ordered Mg0.25Zn0.75F2 (space group Immm, orthorhombic)
functional: PET-MAD-S 1.6+D3(BJ) (machine-learned potential)
V/N: 11.3 Å³/atom

ordered Mg0.125Zn0.875O (space group Pm, monoclinic), ε_[001] = -1.5%, uniaxial
functional: rigid-ion Morse (force field)
V/N: 11.6 Å³/atom

LiNiOS (space group R3m, rhombohedral), at a pressure of 8 GPa
functional: RPBE
V/N: 10.9 Å³/atom

Si4CGe3 (space group Amm2), +1.5% uniaxial strain along [100]
functional: GFN1-xTB (tight binding)
V/N: 19.9 Å³/atom

ordered Si0.3Ge0.7 (space group R3m, rhombohedral)
functional: PET-OMAD-S (machine-learned potential)
V/N: 21.8 Å³/atom

Co2PF (space group R-3m, rhombohedral)
functional: DFT (PBEsol)
V/N: 10.1 Å³/atom

C15 LaIr2, ε_[110] = -1.2%, uniaxial
functional: SevenNet-l3i5 (machine-learned potential)
V/N: 19.3 Å³/atom
experimental value: unstrained LaIr2 (Fd-3m): volume 18.92 Å³/atom (diffraction)

RbLiTa2O6 (space group Amm2), -2% biaxial strain in the (001) plane
functional: PET-MAD-S 1.6 (machine-learned potential)
V/N: 12.5 Å³/atom

rock-salt InSb (space group Fm-3m, cubic)
functional: PET-OMAD-S (machine-learned potential)
V/N: 27.4 Å³/atom
experimental value: InSb (F-43m): volume 33.85 Å³/atom (diffraction)

ordered Sn0.5Ge0.5O (space group P4mm, tetragonal)
functional: rVV10
V/N: 16.8 Å³/atom

Ga2AlP3 (space group I-4m2, tetragonal)
functional: PET-MAD-S 1.6 (machine-learned potential)
V/N: 20.3 Å³/atom

LiNb2O5 (space group Cmmm, orthorhombic)
functional: r2SCAN meta-GGA
V/N: 12.1 Å³/atom

Na3Cl2Br (space group P-6m2), +3% biaxial strain in the (0001) plane
functional: PW91
V/N: 25.7 Å³/atom

ordered Ti0.5Hf0.5GeSi (space group C2, monoclinic)
functional: DFT (PBEsol)
V/N: 15.6 Å³/atom

Ti3CN2 (space group P-3m1, trigonal), -0.8% equibiaxial strain in (0001)
functional: MACE-MPA-0 (machine-learned potential)
V/N: 9.6 Å³/atom

Ga3P2As (space group C2221, orthorhombic)
functional: DFT (PBE)
V/N: 21.8 Å³/atom

MnFePtNi (space group Pmmm), -1.2% biaxial strain in the (001) plane
functional: DFT-LDA
V/N: 11.6 Å³/atom

Ge2Si (space group P3m1, trigonal)
functional: DFT-LDA
V/N: 21.4 Å³/atom

SiC (space group P63/mmc, hexagonal)
functional: MACE-MPA-0 (machine-learned potential)
V/N: 9.1 Å³/atom
experimental value: SiC (R3m): volume 10.33 Å³/atom (diffraction)

LaGaSe3 (space group Pm-3m)
functional: PET-OMAD-S (machine-learned potential)
V/N: 24.4 Å³/atom

BaCeO2F2 (space group R3m), +0.5% biaxial strain in the (10-10) plane
functional: PET-OMat-S (machine-learned potential)
V/N: 17.0 Å³/atom

BaPbZr2O6 (space group P4/mmm, tetragonal), ε_[110] = -3%, uniaxial
functional: DFT (PBEsol)
V/N: 14.3 Å³/atom

CuSnO2 (space group P4mm)
functional: DFT-LDA
V/N: 14.6 Å³/atom

cubic SrSnO3 (space group Pm-3m), at 5 GPa
functional: MACE-MPA-0 (machine-learned potential)
V/N: 13.4 Å³/atom
experimental value: SrSnO3 (Pnma) at ambient pressure: volume 13.07 Å³/atom (diffraction)